First-principles data

| Compound | Symmetry | System | Theory | Remark | Highest phonon wavenumber at q = 0 (without LO–TO splitting) [cm^-1] | expt. |
|---|---|---|---|---|---|---|
| wurtzite indium monophosphide | P6$_3$mc | - | PET-MAD-S 1.6+D3(BJ) (machine-learned potential) | without LO-TO splitting | 329 | InP (zinc blende (B3), F-43m): highest zone-centre phonon 306.9 cm⁻¹ (confocal micro-Raman) |
| TlYGe$_2$N$_4$ | I-4 | - | MACE-MPA-0 (machine-learned potential) | without LO-TO splitting | 692 | - |
| CaSrHg2 | Fm-3m | - | GGA-PBEsol | without LO-TO splitting | 151 | - |
| SnGeSi$_4$ | P3m1 | under uniaxial strain of +1.5% in the [1-100] direction, other dimensions fixed | GFN1-xTB (tight binding) | without LO-TO splitting | 412 | - |